Calculated properties

An atomically thin sheet of graphite (C) [P6_3/mmc, hexagonal] (4 layers) was studied in DFT (LDA) (remark: doubtful), where its E_vac − EF equals 4.54 eV. When C (graphene monolayer, P63/mmc) is measured, the work function is 4.63 eV (monolayer, ultraviolet photoelectron spectroscopy).
Within SevenNet-l3i5 (machine-learned potential), ordered Hf0.5Ti0.5O2 [P2/c, monoclinic] is found to have a formation enthalpy of -3.29 eV atom⁻¹. Measurements on HfTiO4 (orthorhombic alpha-PbO2 type, disordered, Pbcn) find a formation enthalpy of -2034 kJ/mol (powder, 298 K, oxide-melt solution calorimetry with tabulated oxide enthalpies).
Within HSE06@PBE, MgO (110) [Fm-3m, cubic] (7.5 Å film) is found to have a computed Eg^dir of 3.461 eV. Measurements on bulk MgO (Fm-3m) find a band gap of 7.7 eV (approximate).
In substituting for Ge in Ti2Ta2Si3Ge [Pm] (1 in 4) was studied in DFT-PBE, where its ΔE_sub equals 0.99 eV.